DFT results

trigonal CaYLi2Pb2 (P-3m1), in the CaYLi2Sn2 lattice by GGA-PBEsol → calculated bandgap energy 0.00 eV
monoclinic Ga6PAs5 (C2), uniaxial ε_[100] = +3%, ε⊥ = 0 by HSE → calculated bandgap energy 1.16 eV
CdSnO3 (R-3c), +2% biaxial strain in the (0001) plane by HSE → calculated bandgap energy 2.20 eV [lab value: unstrained CdSnO3 (Pnma): band gap = 3.0 eV (powder)]
triclinic C23H11F5O2S2 (P-1), under 1 GPa by HSE06+D3(BJ) → calculated bandgap energy 2.37 eV
tetragonal Ti5WMn4 (P4/mmm), under 8 GPa by HSE → calculated bandgap energy 0.00 eV
orthorhombic ordered Cd0.75Hg0.25S (Pmm2) by GW (G0W0@HSE06) → calculated bandgap energy 1.82 eV
tetragonal Cs2ZrBr5Cl (I4mm) by MS2 → calculated bandgap energy 3.19 eV
C18H14O2S2 (P-1) by HSE06+D3(BJ) → calculated bandgap energy 1.50 eV
tetragonal Mg8Ag6AlIn (I4/mmm) by HISS → calculated bandgap energy 0.00 eV
HfTa2C (Cmmm), +1% uniaxial strain along [100] by SG4 → calculated bandgap energy 0.00 eV
ZnAlGaSe2Te2 (C2) by HSE03 → calculated bandgap energy 1.99 eV
tetragonal Pt5Ni2 (I4/mmm), +1.5% axial strain in the [110] direction by PBEsol+DMFT → calculated bandgap energy 0.00 eV
tetragonal CaSbNO2 (I4/mcm) by sX-LDA → calculated bandgap energy 1.24 eV
PbNi2Cl6 (P-31m) by DFT-LDA → calculated bandgap energy 0.51 eV
monoclinic Cs4NiO4 (C2/m) by HSE → calculated bandgap energy 1.45 eV
orthorhombic La2Te3 (Fddd) by HSEsol → calculated bandgap energy 1.54 eV [lab value: La2Te3 (I-43d): band gap = 1.4 eV]
monoclinic KHCl2 (P2_1/m) by DD-RSH-CAM → calculated bandgap energy 9.17 eV
monoclinic Sn3PtSSe7 (Cm) by rev-vdW-DF2 → calculated bandgap energy 0.17 eV
tetragonal ScRu2GeSi (I4mm) by PBEsol+SOC → calculated bandgap energy 0.00 eV
monoclinic FrNa2LiCu2P2 (C2/m), under 3 GPa by MN15-L → calculated bandgap energy 0.47 eV
monoclinic C12Cl8N4S2 (C2/m) by DFT-LDA (remark: doubtful: the gap is so narrow that the bands may be crossed or inverted) → calculated bandgap energy 0.06 eV
orthorhombic CuAlS2 (Pmn2_1) by r²SCAN → calculated bandgap energy 0.60 eV [lab value: CuAlS2 (chalcopyrite, I-42d): band gap = 3.5 eV (298 K)]
orthorhombic MnFe8Ni3 (Pmmm), under 10 GPa by HSE03 → calculated bandgap energy 0.00 eV
FeB-type MnB (Pnma) by PBEsol+SOC → calculated bandgap energy 0.00 eV [lab value: band gap = 0 eV (a metal, no gap)]
tetragonal Pt4Ni3Sn (I4/mmm), ferromagnetic (100) planes stacked antiferromagnetically by HSE → calculated bandgap energy 0.00 eV
chalcopyrite MgSiP2, -4.5% axial strain in the [110] direction by B1WC → calculated bandgap energy 2.16 eV [lab value: unstrained MgSiP2 (I-42d): band gap = 2.2 eV]
hexagonal Sb3Te4 (P6_3/m) by GGA-PBEsol → calculated bandgap energy 0.00 eV
orthorhombic WRu2Co (Pmm2), in the NbRu2Co lattice by HSE → calculated bandgap energy 0.00 eV
rhombohedral Sc3VCo4 (R-3m) by r²SCAN (remark: doubtful) → calculated bandgap energy 0.00 eV
monoclinic ordered Mn8Si0.5Ge0.5 (C2/m) by AM05 → calculated bandgap energy 0.00 eV
triclinic Ag2SnGeSi2P6 (P1), ordered, space group P1, 43% unlike pairs by HISS → calculated bandgap energy 0.73 eV
rhombohedral Mo15Sn2Se19 (R-3c), -2% equibiaxial strain in (0001) by AM05 → calculated bandgap energy 0.00 eV